First-principles data

PET-OMAD-S (machine-learned potential) gives Y<sub>6</sub>P<sub>3</sub>Te<sub>2</sub>S (C2/m) a cell volume per atom of 23.6 Å³ per atom.
hybrid DFT (HSE06) predicts that NbNi3Al4 (Pm) has a cell volume per atom of 13.4 Å³ per atom.
mBEEF gives Zr<sub>3</sub>P<sub>4</sub> (I-43d) a cell volume per atom of 17.3 Å³ per atom.
PET-OMat-S (machine-learned potential) gives MnNi<sub>5</sub> (P2/m) a cell volume per atom of 11.1 Å³ per atom.
PET-OMAD-S (machine-learned potential) gives Be<sub>5</sub>Sc (P6/mmm) a cell volume per atom of 10.3 Å³ per atom.
optB86b-vdW gives rock-salt indium monophosphide a cell volume per atom of 20.9 Å³ per atom. In the lab, InP (F-43m) shows a volume of 25.03 Å³/atom (diffraction).
hybrid DFT (HSE06) predicts that Sc2Te (I4/mmm) (-3% biaxial strain in the (001) plane) has a cell volume per atom of 21.6 Å³ per atom.
hybrid DFT (HSE06) predicts that SrCaLaTaO<sub>6</sub> (Cm) has a cell volume per atom of 14.7 Å³ per atom.
MACE-MPA-0 (machine-learned potential) gives BaSr<sub>2</sub>InO (P4/mmm) a cell volume per atom of 30.4 Å³ per atom.
SevenNet-l3i5+D3(BJ) (machine-learned potential) predicts that MgZn<sub>3</sub>Hg<sub>2</sub>O<sub>6</sub> (Pm) has a cell volume per atom of 12.2 Å³ per atom.
PET-OMAD-S (machine-learned potential) predicts that L10 AuCu (P4/mmm) (-2% uniaxial strain along [100]) has a cell volume per atom of 14.1 Å³ per atom. Experimentally, unstrained AuCu (P4/mmm) has a volume of 14.39 Å³/atom (diffraction).
DFT (r2SCAN) predicts that TiRu<sub>2</sub>PtAl<sub>2</sub> (Cmmm) has a cell volume per atom of 13.9 Å³ per atom.
DFT (r2SCAN) predicts that quaternary Heusler CrFeCoGa (F-43m) (remark: doubtful: the cells may be in different spin or electronic states, so their differences needn't come from the stated change) has a cell volume per atom of 11.7 Å³ per atom.
DFT (LDA) gives ordered Ti<sub>0.75</sub>Zr<sub>0.25</sub> (P-6m2) a cell volume per atom of 17.5 Å³ per atom.
SCAN+rVV10 gives YAgO<sub>2</sub> (C2/m) a cell volume per atom of 16.3 Å³ per atom.
vdW-DF-cx predicts that MoO2I2 (C2/c) has a cell volume per atom of 23.8 Å³ per atom.
SevenNet-l3i5 (machine-learned potential) predicts that Ta<sub>2</sub>Nb<sub>3</sub>Bi (Amm2) (remark: doubtful: it relaxed to a cell whose proportions differ from the given one's by over 8%) has a cell volume per atom of 19.3 Å³ per atom.
OFR2 gives ordered Mg<sub>0.5</sub>Zn<sub>1.5</sub>Cu (P6/mmm) a cell volume per atom of 14.6 Å³ per atom.
HSEsol+SOC predicts that La<sub>2</sub>Pd<sub>2</sub>GeAs (P-6m2) (4 GPa) has a cell volume per atom of 21.3 Å³ per atom.
MACE-MPA-0 (machine-learned potential) gives AuCaBi (F-43m) a cell volume per atom of 28.1 Å³ per atom. As measured, AuCaBi (F-43m) has a volume of 26.80 Å³/atom (diffraction).
DFT (r2SCAN) gives NiAs-type BaO (P63/mmc) (-1% biaxial strain in the (11-20) plane) a cell volume per atom of 20.3 Å³ per atom.
DFT (LDA) gives CoAl<sub>2</sub> (Cmcm) a cell volume per atom of 12.3 Å³ per atom.
DFT (LDA) predicts that ordered BeBr<sub>1.5</sub>I<sub>0.25</sub>Cl<sub>0.25</sub> (P1) has a cell volume per atom of 25.3 Å³ per atom.
rVV10 gives Al5P2As2Bi (R3m) a cell volume per atom of 24.4 Å³ per atom.